Calculated properties

Compound  Symmetry  System  Functional  Remark  Result  observed
HfZr2WC4  Cm  +1% uniaxial strain along [001], other dimensions held  PBEsol  -  density of states within about 0.2 eV of the Fermi energy 0.299 states/eV per atom; E<sub>strain</sub> 1.776 meV/atom; σ (uniaxial, tension positive) 5.195 GPa  -
BaPbF<sub>2</sub>Br<sub>2</sub>  R-3m, No. 166  fixed BaPbF<sub>2</sub>Cl<sub>2</sub> cell  PBE  -  computed bandgap 2.99 eV  -
potassium hexabromoselenate(IV) (K<sub>2</sub>SeBr<sub>6</sub>)  Fm-3m, No. 225  at 1 GPa  HSE06@PBE  doubtful: the k-points may have missed a band edge, or a crossing of bands  computed bandgap 2.38 eV  -
Zr<sub>2</sub>GeSiO<sub>8</sub>  I-4, No. 82  -  PBE  -  lattice parameter a 4.845 angstrom; lattice constant c 10.64 angstrom; crystal density 5.465 g/cm3; nearest-neighbor distance averaged over all atoms 1.807 angstrom  -
WTiO<sub>4</sub>  Cmmm, No. 65  biaxially strained by +3% in the (010) plane  PBEsol  -  longest O–neighbour distance in the first coordination sphere 2.030 angstrom; lattice strain Δd/d<sub>0</sub> of the (010) planes -1.305 %  -
Fe6PdNi  P4/mmm  -4.5% biaxial strain in the (001) plane, other dimensions held  PBEsol  -  maximum local spin moment 2.502 Bohr magnetons; ⟨σ<sub>∥</sub>⟩ (tension positive) -20.75 GPa  -
Rb<sub>2</sub>SeBr<sub>6</sub>  Fm-3m, No. 225  -  PET-OMat-S (machine-learned potential)  -  average volume per atom 35.9 Å^3/atom  -
ZrTi<sub>3</sub>O<sub>8</sub>  Cm, No. 8  at 5 GPa  PBE  doubtful  electron effective mass 2.15 mₑ  -
V4Co3AgO12  C2/m  -  r²SCAN  -  net magnetic moment μ 0.10 μ_B/atom  -
Pb<sub>4</sub>Se<sub>3</sub>Te  P4mm, No. 99  -  r²SCAN  doubtful: it includes the strain energy of another functional's geometry  formation energy per atom -0.61 eV atom⁻¹  -
AgAlO2  P63/mmc  +4.5% biaxial strain in the (0001) plane, other dimensions held  GW (G₀W₀@PBEsol)  -  computed bandgap 2.70 eV  unstrained AgAlO2 (orthorhombic β, Pna21): band gap 2.95 eV
KO3Cl  Pnma  +6.75% shear strain between [001] and [100]  HSE06@PBE  doubtful: the step to a band edge, which was taken from another method's bands, may not hold here  computed bandgap 7.38 eV  unstrained KO3Cl (P21/m): band gap 8.0 eV (reflection and photoemission yield spectra)
aluminium antimonide (AlSb)  P6<sub>3</sub>/mmc, No. 194  at 0.5 GPa  PBE  -  average volume per atom 23.6 Å^3/atom  AlSb (F-43m) at ambient pressure: volume 28.86 Å³/atom (diffraction)
antimony tritelluride (Sb<sub>2</sub>Te<sub>3</sub>)  R-3m, No. 166  under biaxial strain of +2% in the (0001) plane, other dimensions fixed  HSEsol  doubtful: the step to a band edge, which was taken from another method's bands, may not hold here  computed bandgap 0.00 eV  unstrained Sb2Te3 (tetradymite, R-3m): band gap 0.3 eV (298 K)
Sr<sub>3</sub>ReH<sub>7</sub>  P6<sub>3</sub>/mmc, No. 194  -  PBEsol  -  lattice parameter a 5.429 angstrom; lattice constant c 12.90 angstrom; crystal density 4.602 g/cm3; nearest-neighbor distance averaged over all atoms 2.033 angstrom; d<sub>min</sub>(H–first shell) 1.793 angstrom; longest H–neighbour distance in the first coordination sphere 2.409 angstrom  -
2H-WSe2  P63/mmc  +0.5% biaxial strain in the (0001) plane  GFN1-xTB (tight binding)  -  computed bandgap 1.36 eV  unstrained WSe2 (P63/mmc): band gap 1.2 eV (indirect)
WTiSi<sub>2</sub>  Pmc2<sub>1</sub>, No. 26  -  WC+SOC  -  density of states within about 0.2 eV of the Fermi energy 0.716 states/eV per atom  -
GaB3N3Sb  Pmm2  -  PBE+D3(BJ)  -  formation energy per atom 0.20 eV atom⁻¹  -
cupric selenide (CuSe)  P4/nmm, No. 129  -  vdW-DF-cx  -  density of states within about 0.2 eV of the Fermi energy 0.709 states/eV per atom; ⟨v<sub>F</sub>⟩ 4.317 10⁵ m/s; total-energy difference E − E_P63/mmc -6.14 meV/atom  -
Cd<sub>3</sub>Sn<sub>2</sub>MgS<sub>6</sub>  P4mm, No. 99  -  rVV10  doubtful  density of states within about 0.4 eV of the Fermi energy 0.128 states/eV per atom  -
KYS<sub>2</sub>  R-3m, No. 166  biaxially strained by -1.5% in the (0001) plane  PBE  -  lattice strain Δd/d<sub>0</sub> of the (0001) planes 0.927 %  -
Co<sub>3</sub>Pd<sub>3</sub>In<sub>2</sub>Sb<sub>2</sub>  Pmm2, No. 25  -  PET-OMat-S (machine-learned potential)  -  Hill-averaged shear modulus G<sub>H</sub> 30.79 GPa; E<sub>VRH</sub> 84.39 GPa  -
PbRuO4  Cmmm  at 4 GPa  PBE  -  average volume per atom 12.6 Å^3/atom  -
Ga<sub>2</sub>PSb  P-4m2, No. 115  biaxially strained by +0.5% in the (001) plane  PBEsol  -  E<sub>strain</sub> 0.332 meV/atom; ⟨σ<sub>∥</sub>⟩ (tension positive) 0.532 GPa  -
BAlAsSb  Pmm2, No. 25  uniaxial strain ε = +0.5% along [010]  PET-OMAD-S (machine-learned potential)  -  average volume per atom 20.4 Å^3/atom  -
Ti<sub>3</sub>CoB<sub>8</sub>  P6/mmm, No. 191  -  PBE  -  formation energy per atom -0.81 eV atom⁻¹  -
MnFeCo<sub>2</sub>Ni<sub>4</sub>  Pmm2, No. 25  -  LDA  -  computed bandgap 0.00 eV  -
InGaS<sub>2</sub>  P-6m2, No. 187  -  PBE0  -  computed direct band gap 2.647 eV  -
Ga<sub>2</sub>AlP<sub>2</sub>As  P3m1, No. 156  -  optB88-vdW  -  orientationally averaged effective hole mass (harmonic average) 0.160 mₑ  -
Sc<sub>2</sub>In<sub>2</sub>AlN<sub>5</sub>  C2/m, No. 12  -  r²SCAN  -  d<sub>min</sub>(In–first shell) 2.227 angstrom; longest In–neighbour distance in the first coordination sphere 2.395 angstrom  -
Fe<sub>3</sub>Ni<sub>3</sub>AlSb  Amm2, No. 38  under biaxial strain of +1.5% in the (001) plane, other dimensions fixed  PBE  -  net magnetic moment μ 0.83 μ_B/atom  -
SnSi<sub>11</sub>  Cm, No. 8  uniaxial strain ε = -1.5% along [001]  PET-OMAD-S (machine-learned potential)  -  E<sub>strain</sub> 1.877 meV/atom; σ (uniaxial, tension positive) -1.896 GPa  -